trigonal Co2MoNbS6 [P3m1] | r²SCAN+rVV10 (remark: the magnetic order is undecided) | maximum on-site magnetic moment: 2.20 Bohr magnetons | magnetization: 0.07 T | energy of the lowest non-ferromagnetic order relative to the ferromagnetic state: -30 meV per magnetic atom
CsRb3CaCr3Br6Cl6 [P1] | r²SCAN+rVV10 (remark: the magnetic order is undecided) | maximum on-site magnetic moment: 3.51 Bohr magnetons | magnetization: 0.08 T | energy of the lowest non-ferromagnetic order relative to the ferromagnetic state: -18 meV per magnetic atom
ErRuO4 [P21/c] | r²SCAN (remark: 4f moments left out) | maximum on-site magnetic moment: 1.36 Bohr magnetons | magnetization: 0.00 T | energy of the lowest non-ferromagnetic order relative to the ferromagnetic state: -162 meV per magnetic atom
orthorhombic O5RhSr3 [Pmc2_1] | r²SCAN (remark: the magnetic order is undecided) | maximum on-site magnetic moment: 1.37 Bohr magnetons | magnetization: 0.24 T
tetragonal Al2CoCr [P4/mmm] | r²SCAN (remark: the magnetic order is undecided) | maximum on-site magnetic moment: 3.18 Bohr magnetons | magnetization: 0.00 T | magnitude of the spin polarisation of the Fermi-level density of states: 0.00 % | energy of the lowest non-ferromagnetic order relative to the ferromagnetic state: -132 meV per magnetic atom
monoclinic NbO5Ti2 [C2/m] | r²SCAN+U | maximum on-site magnetic moment: 0.59 Bohr magnetons | magnetization: 0.00 T | energy of the lowest non-ferromagnetic order relative to the ferromagnetic state: -8 meV per magnetic atom
triclinic Cr2O12Si5 [P-1] | r²SCAN+U | maximum on-site magnetic moment: 2.97 Bohr magnetons | magnetization: 0.00 T | energy of the lowest non-ferromagnetic order relative to the ferromagnetic state: -152 meV per magnetic atom
trigonal CrO6OsSr2 [P-3m1] | r²SCAN+U | maximum on-site magnetic moment: 2.23 Bohr magnetons | magnetization: 0.00 T | energy of the lowest non-ferromagnetic order relative to the ferromagnetic state: -290 meV per magnetic atom [observed: CrO6OsSr2 (R-3): ordered moment = 2.03 μB (for Cr, give or take 0.3, at 2 K, by neutron diffraction, on a powder); CrO6OsSr2 (R-3): saturation moment per atom = 0.022 μB (polycrystal, 4.5 K, vibrating-sample magnetometry up to 35 T)]
trigonal Al2Hf3MnV6 [P3m1] | r²SCAN (remark: the magnetic order is undecided) | maximum on-site magnetic moment: 3.91 Bohr magnetons | magnetization: 0.02 T | magnitude of the spin polarisation of the Fermi-level density of states: 3 % | energy of the lowest non-ferromagnetic order relative to the ferromagnetic state: -1 meV per magnetic atom
InVO3 [P4mm] | r²SCAN+U | maximum on-site magnetic moment: 0.78 Bohr magnetons | magnetization: 0.00 T | magnitude of the spin polarisation of the Fermi-level density of states: 0.00 % | energy of the lowest non-ferromagnetic order relative to the ferromagnetic state: -45 meV per magnetic atom
triclinic Cu2O3Ru [P-1] | r²SCAN | maximum on-site magnetic moment: 0.51 Bohr magnetons | magnitude of the spin polarisation of the Fermi-level density of states: 0.00 %
GeRu2O7 [C2/c] | r²SCAN+rVV10 | maximum on-site magnetic moment: 0.99 Bohr magnetons | magnetization: 0.00 T | energy of the lowest non-ferromagnetic order relative to the ferromagnetic state: -145 meV per magnetic atom
Mn4Ir3Al [I-4m2] | r²SCAN | maximum on-site magnetic moment: 3.65 Bohr magnetons | magnetization: 0.00 T | magnitude of the spin polarisation of the Fermi-level density of states: 0.00 % | energy of the lowest non-ferromagnetic order relative to the ferromagnetic state: -256 meV per magnetic atom
Ti6AsSe8 [R-3] | r²SCAN | maximum on-site magnetic moment: 0.51 Bohr magnetons | magnetization: 0.00 T | magnitude of the spin polarisation of the Fermi-level density of states: 0.00 % | energy of the lowest non-ferromagnetic order relative to the ferromagnetic state: -17 meV per magnetic atom
triclinic O6Ru2S [P-1] | r²SCAN+rVV10 | maximum on-site magnetic moment: 0.75 Bohr magnetons | magnetization: 0.00 T
rhombohedral BeFe2NiSc4 [R-3m] | r²SCAN | maximum on-site magnetic moment: 2.44 Bohr magnetons | magnetization: 0.23 T | magnitude of the spin polarisation of the Fermi-level density of states: 39 % | energy of the lowest non-ferromagnetic order relative to the ferromagnetic state: 25 meV per magnetic atom
tetragonal AgCrIr2 [P4/mmm] | r²SCAN | maximum on-site magnetic moment: 2.65 Bohr magnetons | magnetization: 0.12 T | magnitude of the spin polarisation of the Fermi-level density of states: 13 % | energy of the lowest non-ferromagnetic order relative to the ferromagnetic state: -146 meV per magnetic atom
cubic Mo2O7Th2 [Fd-3m] | r²SCAN+U | maximum on-site magnetic moment: 1.81 Bohr magnetons | magnetization: 0.00 T | energy of the lowest non-ferromagnetic order relative to the ferromagnetic state: -19 meV per magnetic atom
MgVO2 [C2/m] | r²SCANh | maximum on-site magnetic moment: 2.13 Bohr magnetons | magnetization: 0.00 T
trigonal MoNi2Se5 [P3m1] | r²SCAN+rVV10 (remark: the magnetic order is undecided) | maximum on-site magnetic moment: 0.41 Bohr magnetons | magnetization: 0.02 T | magnitude of the spin polarisation of the Fermi-level density of states: 27 % | energy of the lowest non-ferromagnetic order relative to the ferromagnetic state: 0.0 meV per magnetic atom
FePO4 [I41md] | r²SCAN+U | maximum on-site magnetic moment: 3.95 Bohr magnetons | magnetization: 0.00 T | energy of the lowest non-ferromagnetic order relative to the ferromagnetic state: -68.9 meV per magnetic atom [observed: FePO4 (Pnma): ordered moment = 4.15 μB (for Fe, at 2 K, by neutron diffraction, on a powder)]
CsFeI4 [Pnma] | r²SCAN+U+rVV10 | maximum on-site magnetic moment: 3.82 Bohr magnetons | magnetization: 0.00 T | energy of the lowest non-ferromagnetic order relative to the ferromagnetic state: -20 meV per magnetic atom
monoclinic S7Ti2Y2Zn [C2/m] | r²SCAN | maximum on-site magnetic moment: 0.58 Bohr magnetons | magnetization: 0.00 T | energy of the lowest non-ferromagnetic order relative to the ferromagnetic state: -20.1 meV per magnetic atom
rhombohedral LaNbS6Sc2 [R-3m] | r²SCAN+rVV10 | maximum on-site magnetic moment: 0.79 Bohr magnetons | magnetization: 0.00 T | energy of the lowest non-ferromagnetic order relative to the ferromagnetic state: -11 meV per magnetic atom
triclinic C2Fe2Nb [P-1] | r²SCAN+rVV10 | maximum on-site magnetic moment: 1.91 Bohr magnetons | magnetization: 0.00 T | magnitude of the spin polarisation of the Fermi-level density of states: 0.00 %
monoclinic Hf4La3N3 [P2_1/m] | r²SCAN (remark: the magnetic order is undecided) | maximum on-site magnetic moment: 0.10 Bohr magnetons | magnetization: 0.01 T | magnitude of the spin polarisation of the Fermi-level density of states: 1 %
YFeCo3Ni [P-6m2] | r²SCAN | maximum on-site magnetic moment: 2.78 Bohr magnetons | magnetization: 1.07 T | magnitude of the spin polarisation of the Fermi-level density of states: 72 % | energy of the lowest non-ferromagnetic order relative to the ferromagnetic state: 29 meV per magnetic atom
Ca2FeTcO6 [R-3] | r²SCAN+U | maximum on-site magnetic moment: 3.93 Bohr magnetons | magnetization: 0.31 T | magnitude of the spin polarisation of the Fermi-level density of states: 100 % | energy of the lowest non-ferromagnetic order relative to the ferromagnetic state: -153.2 meV per magnetic atom
orthorhombic Cr2PdRb2Se4 [Fmmm] | r²SCAN+rVV10 | maximum on-site magnetic moment: 3.31 Bohr magnetons | magnetization: 0.00 T | energy of the lowest non-ferromagnetic order relative to the ferromagnetic state: -96 meV per magnetic atom
monoclinic Mn3Se5Si [C2/m] | r²SCAN+rVV10 (remark: the magnetic order is undecided) | maximum on-site magnetic moment: 4.27 Bohr magnetons | magnetization: 0.25 T | magnitude of the spin polarisation of the Fermi-level density of states: 94 % | energy of the lowest non-ferromagnetic order relative to the ferromagnetic state: -47 meV per magnetic atom
monoclinic Fe9Mn3O16 [P2] | HSE | maximum on-site magnetic moment: 4.14 Bohr magnetons | magnetization: 0.73 T | energy of the lowest non-ferromagnetic order relative to the ferromagnetic state: -241 meV per magnetic atom
hexagonal AlMn3 [P6_3/mmc] | r²SCAN | maximum on-site magnetic moment: 3.71 Bohr magnetons | magnetization: 0.77 T | magnitude of the spin polarisation of the Fermi-level density of states: 17 % | energy of the lowest non-ferromagnetic order relative to the ferromagnetic state: -65 meV per magnetic atom